[PBEsol] Heusler ScCu2In in Fm-3m, -2% biaxial strain in the (001) plane: atomic volume = 15.5 A^3/atom; vs measured: unstrained ScCu2In (Fm-3m): volume 16.09 Å³/atom (diffraction)
[PBEsol] Mo4InB2P in P-6m2: atomic volume = 13.7 A^3/atom
[HISS] PtAu5 in Cmmm: atomic volume = 17.1 A^3/atom
[PET-OMat-S (machine-learned potential)] Fe3CoNi2Ge2 in Fmmm: atomic volume = 11.8 A^3/atom
[MACE-MPA-0 (machine-learned potential)] LaMoO4 in C2/c: atomic volume = 14.2 A^3/atom
[HSE06] LiAuF2 in R-3m: atomic volume = 12.4 A^3/atom
[BLYP] ordered Sn0.2Ge0.7Si0.1 in Imm2: atomic volume = 27.8 A^3/atom
[PET-MAD-S 1.6 (machine-learned potential)] MgAg2SiSe4 in I-42m, +3% uniaxial strain along [001]: atomic volume = 25.3 A^3/atom